PBE+U gives CaLaCo3O7 (space group P2_1, monoclinic) a largest atomic spin magnetic moment of 2.930 μ_B.
r²SCAN predicts that CsCrFe4O7 (space group Cmc2_1, orthorhombic) has a largest atomic spin magnetic moment of 3.750 μ_B.
r²SCAN predicts that CsCoTlF6 (space group Imma, orthorhombic) has a largest atomic spin magnetic moment of 2.760 μ_B.
GGA-PBEsol gives Rb2MnTe2 (space group Ibam, orthorhombic) a largest atomic spin magnetic moment of 4.534 μ_B.
PBE+U predicts that Na2MnGe3O9 (space group P63/m) has a largest atomic spin magnetic moment of 3.090 μ_B.
GGA-PBE gives LiNiSi4 (space group I4/mcm, tetragonal) a largest atomic spin magnetic moment of 0.000 μ_B.
rev-vdW-DF2 predicts that MnNiP2S6 (space group C2) (-3.6% biaxial strain in the (001) plane, other dimensions held) has a largest atomic spin magnetic moment of 3.962 μ_B, a strain energy of 26.76 meV/atom and a mean in-plane normal stress in the tension-positive convention of -6.565 GPa.
PBE+rVV10L+U predicts that MnS (space group R-3m, rhombohedral) (under uniaxial strain of +0.8% in the [0001] direction) has a largest atomic spin magnetic moment of 4.530 μ_B, a strain energy of 0.333 meV/atom and an axial stress under uniaxial loading (tensile positive) of 0.849 GPa. Experimentally, unstrained MnS (α, Fm-3m) has an ordered moment of 5 μB (for Mn, low temperature, neutron diffraction).
PW91 gives MnFeIn4O8 (space group F-43m, cubic) (+2% (001) biaxial strain) (remark: not the ground state) a largest atomic spin magnetic moment of 4.577 μ_B.
RPBE gives BaSrFeBiO6 (space group F-43m) (+3.6% biaxial strain in the (001) plane) (remark: not the ground state) a largest atomic spin magnetic moment of 2.639 μ_B.
PBEsol+U predicts that Mn2SeTe (space group P2/m) (+3% uniaxial strain along [001], other dimensions held) has a largest atomic spin magnetic moment of 4.561 μ_B.
PBE+U predicts that Ba2YFe3O7 (space group C2/m, monoclinic) has a largest atomic spin magnetic moment of 4.160 μ_B.
r²SCAN predicts that Li6VMn2F18 (space group P321) has a largest atomic spin magnetic moment of 2.820 μ_B.
PBE+U predicts that NiCr2S2O10 (space group P-1, triclinic) has a largest atomic spin magnetic moment of 1.770 μ_B.
r²SCAN predicts that Cr3AsF12 (space group Im-3m, cubic) has a largest atomic spin magnetic moment of 2.870 μ_B.
PBE+U gives KNa5NiO4 (space group Cc, monoclinic) a largest atomic spin magnetic moment of 1.720 μ_B.
r²SCAN gives RuAg (space group P-6m2, hexagonal) (remark: doubtful) a largest atomic spin magnetic moment of 1.407 μ_B.
GGA-PBEsol predicts that CdMnS2 (space group Cm) (+1.6% uniaxial strain along [100]) has a largest atomic spin magnetic moment of 4.271 μ_B, a strain energy of 0.823 meV/atom and an axial stress under uniaxial loading (tensile positive) of 0.765 GPa.
LAK predicts that westerveldite (FeAs) has a largest atomic spin magnetic moment of 1.928 μ_B. Measurements on FeAs (Pnma) find an ordered moment of 0.5 μB (orthorhombic MnP-type, powder, for Fe, 12 K, neutron diffraction).
DFT-LDA predicts that BaMnSb2 (space group I4/mmm, tetragonal) (+2.4% (100) biaxial strain, out-of-plane dimension fixed) has a largest atomic spin magnetic moment of 3.905 μ_B. In experiments on BaMnSb2 (I4/mmm), the ordered moment is 3.95 μB (for Mn, at 4 K, by neutron diffraction, on a single crystal).
GGA-PBEsol gives BiMnO3 (space group R3, rhombohedral) (remark: not the ground state; doubtful: the cells may differ in a second way, such as a distortion that only some of them made, so their differences needn't come from the stated change) a largest atomic spin magnetic moment of 3.635 μ_B. Measurements on BiMnO3 (monoclinic perovskite, C2) find an ordered moment of 3.2 μB (for Mn, 20 K, neutron powder diffraction).
r²SCAN predicts that Ba2MnAs2O9 (space group P21/m) has a largest atomic spin magnetic moment of 2.850 μ_B.
GGA-PBE predicts that MnVO4 (space group Cmmm, orthorhombic) has a largest atomic spin magnetic moment of 2.817 μ_B.
GGA-PBEsol predicts that CoCO3 (space group R-3c, rhombohedral) (under uniaxial strain of +3% in the [0001] direction) has a largest atomic spin magnetic moment of 2.502 μ_B.